According to DFT-PBEsol, BaS2 (barium disulfide) (C2/c) (biaxially strained by +1% in the (001) plane) has a calculated band gap of 1.54 eV. Experiment gives BaS2 (C2/c) an optical gap of 2.7 eV (give or take 0.1, taken as an indirect gap, at room temperature, from a Tauc plot of transmittance, on a polycrystalline film). At the DFT-PBE level, WHfV2O8 (Cmmm) (remark: doubtful: it includes the strain energy of another functional's geometry) shows an E_form of -2.46 eV per atom. According to DFT-PBEsol, Sc2ZnGeO6 (P-6m2) has an E_form of -2.49 eV per atom. According to PET-OMat-S (machine-learned potential), LuMn2Sb2 (P-3m1) (remark: without LO-TO splitting) has a highest Γ-point phonon frequency of 193 cm⁻¹. At the HSE06@PBE level, an atomically thin sheet of In4TeSeS2 (uniaxial strain of -1% in the sheet plane, transverse to the shortest primitive vector) (remark: doubtful) shows an electron affinity of 4.18 eV. At the DFT-PBE level, HfZrSi2O8 (Pmmm) shows a lowest ω_opt(Γ) (< 0 if imaginary) of -293.0 cm⁻¹. At the DFT-PBE level, wurtzite AlSb (P63mc) (+1% biaxial strain in the (0001) plane) shows a cell volume per atom of 30.7 Å^3/atom. Experiment gives unstrained AlSb (F-43m) a volume of 28.86 Å³/atom (diffraction). At the DFT-PBEsol level, Al3AsSb2 (P3m1) (sheared by +3% between the [0001] and [1-100] axes) shows an energy difference ΔE with respect to the unstrained lattice of 2.140 meV per atom and a stress in shear of 0.849 GPa.